{"compound": "RuNiAgAl intermetallic", "space_group": "F-43m, #216", "method": "r2SCAN meta-GGA", "density of states within about 0.2 eV of the Fermi level [states/eV per atom]": 0.984, "mean Fermi velocity [10⁵ m/s]": 2.960}
{"compound": "tin zinc sulfide (Sn₄ZnS₅)", "space_group": "I4/mmm, #139", "system": "at 3 GPa", "method": "HSE06 hybrid DFT", "calculated band gap [eV]": 0.22}
{"compound": "tantalum vanadium selenide (TaVSe₅)", "space_group": "Pmm2, #25", "method": "PET-MAD-S 1.6 (machine-learned potential)", "remark": "without LO-TO splitting", "highest zone-center phonon [cm-1]": 461}
{"compound": "Hg3S2Te", "space_group": "P3m1", "system": "on the lattice of Cd3S2Te", "method": "PET-OMAD-S (machine-learned potential)", "remark": "without LO-TO splitting", "highest zone-center phonon [cm-1]": 280}
{"compound": "NiAgCu intermetallic", "space_group": "P3m1, #156", "method": "EAM (force field)", "volume [Å³/atom]": 13.8}
{"compound": "pyrite-type ZnS₂", "method": "PET-MAD-S 1.6 (machine-learned potential)", "bulk modulus [GPa]": 81}
{"compound": "LaNiBN", "space_group": "P4/nmm, #129", "system": "+1.6% biaxial strain in the (110) plane", "method": "r2SCAN meta-GGA", "volume [Å³/atom]": 13.3, "lab value": "unstrained LaNiBN (P4/nmm): volume = 13.29 Å³/atom (diffraction)"}
{"compound": "cubic perovskite YAlO₃", "method": "HSE06@PBE", "calculated band gap [eV]": 4.67}